Computed values

La2MgSb2 in P4/mbm | r2SCAN meta-GGA | magnetic moment 0.00 μB/atom
rock-salt thulium phosphide | DFT (PBE) | theoretical density 7.64 g/cm3 | DOS at the Fermi level 0.10 per eV per atom [expt.: density 7.669 g/cm³ (X-ray)]
monoclinic LiNi₃AlO₅ in Cm, No. 8 | r2SCAN meta-GGA | theoretical density 5.57 g/cm3 | ΔE vs. competing phases 35 meV atom⁻¹ | E_coh 5.19 eV/atom
Rb4LiCuO4 in C2/m | r2SCAN meta-GGA | volume 16.9 Å³/atom
triclinic copper germanium selenide (Cu₂GeSe₃) in P1, No. 1 | DFT (PBEsol) | theoretical density 5.73 g/cm3 | DOS at the Fermi level 0.45 per eV per atom [expt.: Cu2GeSe3 (tetragonal): density 5.63 g/cm³ (calculated from X-ray cell)]
trigonal Zr₃O₄S₂ in P3̄m1, No. 164 | r2SCAN meta-GGA | ΔEf -3.05 eV/atom
trigonal EuPO₃ in P312, No. 149 | HSE06 hybrid DFT | computed minimum direct energy gap 3.18 eV
monoclinic Bi₂₅O₂₄Cl₂₇ in Pm, No. 6, spin-restricted | r²SCAN+rVV10 | ΔEf -1.47 eV/atom
monoclinic Li₅MoAs₃ in C2/m, No. 12 | r2SCAN meta-GGA | volume 18.1 Å³/atom
tetragonal LiBaAgS₂ in P4₂/mmc, No. 131 | r2SCAN meta-GGA | magnetic moment 0.00 μB/atom
Li2MnCl4 in Imma | r²SCANh | band gap calculated with the r2SCANh hybrid functional 4.62 eV | minimum direct gap minus fundamental gap from r2SCANh 0.08 eV
monoclinic RbMn₂CrO₆ in C2/m, No. 12 | r2SCAN meta-GGA | ΔEf -2.16 eV/atom
orthorhombic SrAlSbTe₄ in Imma, No. 74 | r2SCAN meta-GGA | computed Eg 0.12 eV
cubic Co₅S₈ in F4̄3m, No. 216 | r2SCAN meta-GGA | magnetic moment 0.09 μB/atom
CsCoO2 in I-42d | r²SCAN linear response, Monte Carlo | AFM transition temperature T_N from linear-response Jij 540 K [expt.: CsCoO2 (Cmce): Néel temperature 423.7 K (by muon-spin relaxation)]
rhombohedral bismuth trifluoride (BiF₃) in R3̄c, No. 167 | r²SCAN+rVV10 | ΔEf -2.52 eV/atom [expt.: BiF3 (phase not stated): formation enthalpy -900 kJ/mol (298 K)]